First-principles data

| formula | symmetry | case | experiment | functional | result |
|---|---|---|---|---|---|
| rhombohedral Ta3HfO6 | R-3 | no spin | - | PBE | density ρ 9.56 g/cm^3; cohesive energy (E_coh) 7.59 eV atom⁻¹ |
| Eu6N3I2Cl | P-3m1 | - | - | r2SCAN | modulus of elasticity in shear 32.5 GPa; elastic modulus (E) 81 GPa |
| tetradymite (Bi2Te2S) | R-3m | - | - | r2SCAN+rVV10 | net magnetization 0.00 μ_B/atom |
| tetragonal Ga2Co | P4/mmm | - | - | r2SCAN | largest atomic magnetic moment 0.07 μ_B; saturation magnetisation μ_0M_s 0.02 T; spin polarization ratio at the Fermi energy (absolute value) 4 % |
| InCr(BO3)2 | R-3 | - | - | PBEsol+DMFT at 600 K | relative spectral weight of the magnetic ions at the poorer edge of that gap 82 % |
| hexagonal Cr3Mo2Si | P6_3/mmc | double counting: fixed, kelvin: 600 | - | PBEsol+DMFT at 600 K with a fixed double counting | minimum of the magnetic-ion character at the VBM and at the CBM (DMFT, 0 if gapless or if the gap is set by a wide band) 0.0 % |
| orthorhombic Bi4Te3Se3 | Pmn2_1 | no spin | - | r2SCAN+rVV10 | calculated VBM–CBM gap 0.76 eV |
| cubic Ni3MgO4 | Pm-3m | - | - | derived from a Pourbaix diagram (r2SCAN+U, with tabulated energies of ions and oxides) | worst-case Pourbaix instability ΔG_pbx normalised per nickel atom (pH = 14, E = 0.6 to 1.5 V) 0.45 eV |
| CaF2 | Fm-3m | - | volume 13.59 Å³/atom (diffraction) | r2SCAN0 | mean atomic volume 13.3 Å³ per atom |
| CuS2 | P-3 | - | - | r2SCAN | net magnetization 0.00 μ_B/atom |
| orthorhombic SnBa2OS3 | Ama2 | - | - | r2SCAN+rVV10 | density ρ 4.47 g/cm^3; cohesive energy (E_coh) 4.82 eV atom⁻¹ |
| rhombohedral OsMgLaPbO6 | R3 | - | - | r2SCAN | net magnetization 0.00 μ_B/atom |
| tetragonal Be4KAs3 | P4/mmm | - | - | r2SCAN+rVV10 | net magnetization 0.00 μ_B/atom |
| Cs3Ca2H6 | I4/mmm | - | - | PBE | net magnetization 0.00 μ_B/atom |
| monoclinic MnMgNa2Se4 | C2/m | - | - | r2SCAN | largest atomic magnetic moment 3.49 μ_B; saturation magnetisation μ_0M_s 0.20 T; spin polarization ratio at the Fermi energy (absolute value) 78 %; ferromagnetic stabilization energy relative to the lowest competing magnetic order 5.7 meV per magnetic atom |
| tetragonal GaCsF4 | I4_1/amd | - | - | HSE06 | calculated direct gap E_g^dir 8.26 eV; density ρ 3.14 g/cm^3; E_hull (compound itself excluded from the hull) 40 meV atom⁻¹ |
| cubic Zn4Pt3Rh | Im-3m | - | - | PBE | mean atomic volume 14.3 Å³ per atom |
| CsAlGe3O8 | P-1 | - | - | r2SCAN+rVV10 | modulus of elasticity in shear 51 GPa; elastic modulus (E) 135 GPa |
| ScCrO4 | I41/amd | bands: r2scan | - | r2SCAN | energy width W of the d bands nearest the Fermi level 1.19 eV; t_max (frontier d bands) 0.087 eV; dimensionality of the strong-hopping network 3; energy spread of the frontier d-orbital levels 0.07 eV |
| U2As3 | Pnma | - | - | PBE | mean atomic volume 22.8 Å³ per atom |
| tetragonal WCuCsSe4 | P4/n | - | - | HSE06 | calculated VBM–CBM gap 1.89 eV |
| tetragonal MnRe2Cr2 | I4/mmm | - | - | PBE | density ρ 13.49 g/cm^3; E_hull (compound itself excluded from the hull) 78 meV atom⁻¹; cohesive energy (E_coh) 5.50 eV atom⁻¹; DOS at the Fermi level 0.91 per eV per atom |
| hexagonal SnCdCa | P-62m | - | - | r2SCAN | calculated VBM–CBM gap 0.00 eV |
| orthorhombic RhSb2 | Pnnm | - | RhSb2 (arsenopyrite, P21/c): density 8.89 g/cm³ (298 K) | PBE | density ρ 8.47 g/cm^3; E_hull (compound itself excluded from the hull) 19 meV atom⁻¹; cohesive energy (E_coh) 4.13 eV atom⁻¹; DOS at the Fermi level 0.25 per eV per atom |